Calculated properties

r²SCAN run on ordered W0.5Mo0.5Rh (space group Pmm2), neutral rhodium on the molybdenum site, supercell size: 32 atoms finished: density of states within about 0.4 eV of the Fermi energy = 0.695 states/eV per atom
SCAN+rVV10 run on BaMoSbO6 (space group P312), neutral O interstitial, 27-atom cell finished: density of states within about 0.4 eV of the Fermi energy = 0.105 states/eV per atom
GGA-PBEsol run on Sc4IrPt2Zn (space group R-3m) finished: density of states within about 0.4 eV of the Fermi energy = 0.594 states/eV per atom
optB88-vdW run on Zr3CoAl3Sn2 (space group P31m) finished: density of states within about 0.4 eV of the Fermi energy = 0.599 states/eV per atom, spin polarization around the Fermi energy = -1.64 %, max. atomic spin moment ms = 0.663 μB
GGA-PBEsol run on FeAl (space group Pm-3m), Cu substituting for Fe, 1 in 16 finished: density of states within about 0.4 eV of the Fermi energy = 1.073 states/eV per atom, spin polarization around the Fermi energy = -52.92 %, net spin magnetisation per cell = 9.524 μB, max. atomic spin moment ms = 1.434 μB
HSE06 run on AuIn3SnSb (space group Pmm2) finished: density of states within about 0.4 eV of the Fermi energy = 0.442 states/eV per atom
HSE12s run on Rh3Zn (space group I4/mmm) finished: density of states within about 0.4 eV of the Fermi energy = 0.549 states/eV per atom
GGA-PBEsol run on NiCr2S4 (space group I41/amd) (remark: doubtful) finished: density of states within about 0.4 eV of the Fermi energy = 0.524 states/eV per atom, spin polarization around the Fermi energy = 59.84 %, max. atomic spin moment ms = 2.377 μB; vs experimental value: NiCr2S4 (C2/m): ordered moment 1.57 μB (for Cr, 1.8 K, powder neutron diffraction)